DFT results

Within HISS, Mo2 Pt1 Rh1 in Cmmm is found to have a density of states within about 0.2 eV of the Fermi level of 0.446 states/eV per atom and a mean Fermi velocity of 6.708 10⁵ m/s. Within rSCAN, Hf1 Ni1 P1 in P-6m2 is found to have a density of states within about 0.2 eV of the Fermi level of 0.526 states/eV per atom and a mean Fermi velocity of 4.375 10⁵ m/s. Within r2SCAN, orthorhombic Ag3Sn (biaxial ε∥ = +1%, (001) plane) is found to have a density of states within about 0.2 eV of the Fermi level of 0.241 states/eV per atom, an energy relative to the unstrained cell of 1.360 meV/atom and a mean in-plane stress, positive in tension of 1.063 GPa. ScZrF6 in Fm-3m was studied in MS0, where its density of states within about 0.2 eV of the Fermi level equals 0.646 states/eV per atom. Within AM05, Cu1 Pt1 W1 in P4/nmm (biaxial ε∥ = +2%, (110) plane) is found to have a density of states within about 0.2 eV of the Fermi level of 0.452 states/eV per atom, an energy relative to the unstrained cell of 8.331 meV/atom and a mean in-plane stress, positive in tension of 4.590 GPa. Within rev-vdW-DF2, As1 B3 N2 in P3m1 (under an applied pressure of 8 GPa) is found to have a density of states within about 0.2 eV of the Fermi level of 0.084 states/eV per atom. Within TASK, γ′-Co4N is found to have a density of states within about 0.2 eV of the Fermi level of 0.924 states/eV per atom, a spin polarisation near the Fermi level of -88.11 % and a largest spin moment on one atom of 2.078 μB. Experimentally, Co4N (Pm-3m) has an ordered moment of 1.43 μB (film, for Co, 300 K, XMCD). Within r2SCAN+SOC, Cd4 Pb1 S5 in I4/mmm is found to have a density of states within about 0.2 eV of the Fermi level of 0.054 states/eV per atom. Within r2SCAN, Cu3 Ir4 Si2 in P-3m1 is found to have a density of states within about 0.2 eV of the Fermi level of 0.470 states/eV per atom. Ag1 Au1 Ni2 Si4 Sr2 in C222 was studied in HSEsol, where its density of states within about 0.2 eV of the Fermi level equals 0.376 states/eV per atom. Within r2SCAN, Al1 Mn1 in Pm-3m (biaxial ε∥ = -1%, (111) plane) is found to have a density of states within about 0.2 eV of the Fermi level of 0.515 states/eV per atom, a mean Fermi velocity of 5.498 10⁵ m/s, a spin polarisation near the Fermi level of -39.87 %, a largest spin moment on one atom of 3.358 μB and a mean in-plane stress, positive in tension of -2.689 GPa. Experimentally, unstrained Al1 Mn1 (τ, P4/mmm) has an ordered moment of 1.94 μB (for Mn). Au1 Ta1 in Pmmn was studied in PBEsol, where its density of states within about 0.2 eV of the Fermi level equals 0.477 states/eV per atom, its mean Fermi velocity equals 4.296 10⁵ m/s, its shear modulus (Hill average) equals 79.69 GPa, its Young's modulus (Hill average) equals 213.0 GPa, its Drude plasma energy (mean over directions) equals 4.195 eV and its resistivity times mean free path, ρλ (mean over directions) equals 14.68 10⁻¹⁶ Ω m². Ag2 Ba1 Ca1 Sn2 in Imm2 (biaxial ε∥ = -0.75%, (100) plane) was studied in r2SCAN+SOC, where its density of states within about 0.2 eV of the Fermi level equals 0.269 states/eV per atom, its energy relative to the unstrained cell equals 0.762 meV/atom and its mean in-plane stress, positive in tension equals -0.594 GPa. Within HISS, LaYAg2 in Amm2 is found to have a density of states within about 0.2 eV of the Fermi level of 0.769 states/eV per atom and a mean Fermi velocity of 3.455 10⁵ m/s. Within r2SCAN, N1 W1 in Pm-3m is found to have a density of states within about 0.2 eV of the Fermi level of 0.252 states/eV per atom, a shear modulus (Hill average) of 241.6 GPa, a Young's modulus (Hill average) of 596.4 GPa, an elastic constant C11 of 839.5 GPa, an elastic constant C12 of 141.3 GPa and an elastic constant C44 of 188.1 GPa. In experiments on N1 W1 (phase not stated), the Young's modulus is 390 GPa (single crystal). Au1 Pd1 S4 V2 in P-3m1 was studied in r2SCAN, where its density of states within about 0.2 eV of the Fermi level equals 0.409 states/eV per atom.